Calculated properties

compound; symmetry; case; theory; remark; valence band maximum below the vacuum level [eV]; measured
(100)-oriented orthorhombic Cd1 S2 Se1 Zn2 surface; Imm2; slab thickness = 4.0 Å; HSE06@PBE; -; 6.56; -
Ca1 Te1; -; (110) thin film, roughly 9 Å in thickness, outermost Ca sites occupied by Zn; HSE06; doubtful: the step to a band edge, which was taken from another method's bands, may not hold here; 6.04; -
rhombohedral BN; -; 2D slab, 2-layer; HSE06@PBE; doubtful; 6.67; -
(100)-oriented monoclinic ordered Sc₀.₄In₀.₂Al₀.₄N surface; C2/m; slab thickness = 13.2 Å; GGA-PBEsol; -; 4.00; -
trigonal Ga1 S1 Se1 Tl1; P3m1; 2D slab, 2-layer; PBEsol+D3; doubtful; 4.72; -
(11-20)-oriented rhombohedral ordered In₀.₆Ga₀.₄P₀.₆As₀.₄ surface; R3m; slab thickness = 8.2 Å; PBE+D3; -; 5.17; -
(001)-oriented alpha-cristobalite SiO₂ surface; -; slab thickness = 7.0 Å; GGA-PBEsol; -; 8.11; SiO2 (amorphous): ionisation energy 9.4 eV
(010)-oriented orthorhombic O5 Ta2 surface; Cmmm; slab thickness = 6.6 Å; LAK; -; 5.94; -
(111)-oriented antifluorite Mg₂Ge surface; -; slab thickness = 14.7 Å; HSE06+D3(BJ); -; 3.49; -
Mo1 O8 V2; -; 2D slab; GGA-PBE; doubtful; 8.41; -
Bi1 Sb1 Se3; -; 2D slab; GGA-PBE; -; 5.51; -
(11-20)-oriented rhombohedral Ge1 S1 surface; R3m; slab thickness = 7.5 Å; GGA-PBEsol; -; 4.88; Ge1 S1 (orthorhombic (Ge1 S1-type, Pnma)): ionisation energy 5.7 eV (photoemission)